Simulation summary

| Crystal | Space group | System | Method | Result | lab value |
|---|---|---|---|---|---|
| YVO4 | I41/amd | +2% biaxial strain in the (100) plane | HSE06 | calculated smallest direct gap 4.498 eV; harmonic mean of the directional hole effective masses 4.166 m₀; strain energy 9.850 meV per atom; mean in-plane stress σ$_{∥}$ (positive = tensile) 5.905 GPa | unstrained YVO4 (I41/amd): band gap = 3.5 eV (host of activated phosphor) |
| Li$_{2}$RaGeSe$_{4}$ | I$\bar{4}$2m, tetragonal | uniaxial ε_[100] = -2.4%, ε$_{⊥}$ = 0 | DD-r2SCANH | calculated smallest direct gap 2.908 eV | - |
| As$_{4}$SO$_{7}$ | P$\bar{1}$, triclinic | under an applied pressure of 6 GPa | rev-vdW-DF2 | calculated smallest direct gap 2.003 eV | - |
| CH$_{3}$N$_{3}$O$_{2}$S | P$\bar{1}$, triclinic | under an applied pressure of 1 GPa | HSE06+D3(BJ) | calculated smallest direct gap 5.825 eV | - |
| Pb$_{2}$SnZnS$_{4}$ | P4/mmm, tetragonal | - | r2SCAN | calculated smallest direct gap 0.365 eV | - |
| silver thioaluminate | P3m1, trigonal | uniaxial [11$\bar{2}$0] strain of -1% | HSE06 | calculated smallest direct gap 2.924 eV; strain energy 0.635 meV per atom; uniaxial stress (tension positive) -1.121 GPa | unstrained AgAlS2 (I-42d): band gap = 3.13 eV (single crystal, room-temperature gap) |
| antifluorite rubidium(I) oxide | Fm$\bar{3}$m, cubic | under an applied pressure of 0.5 GPa | HSE06 | calculated smallest direct gap 3.395 eV | - |
| PbZn$_{3}$Se$_{2}$Te$_{2}$ | Pmm2, orthorhombic | - | WC | calculated smallest direct gap 1.137 eV | - |